Calculated properties

## C2NS2Cl3 [P-1]
r2SCAN+D4 results
computed least direct gap: 1.60 eV

## TlAg4CuSe3 [P2]
HSE06 results
computed least direct gap: 0.90 eV

## NaGeIO6 [P312]
r2SCAN results
computed least direct gap: 3.57 eV

## SrCaFe2O5 [P4/mmm]
r2SCAN results
computed least direct gap: 1.65 eV

## AcPaO4 [I41/amd]
HSE06 results
computed least direct gap: 4.27 eV

## P2OSI6 [P1]
HSE06 results
computed least direct gap: 2.14 eV

## scheelite-type SrMoO4 [I41/a]
HSE06 results
computed least direct gap: 5.25 eV

## CsBe2(BO3)F2 [R32]
HSE06 results
computed least direct gap: 7.69 eV
density: 3.31 g/cm³
energy above competing phases: -34 meV/atom
experimental value: optical gap 8.23 eV (UV absorption edge)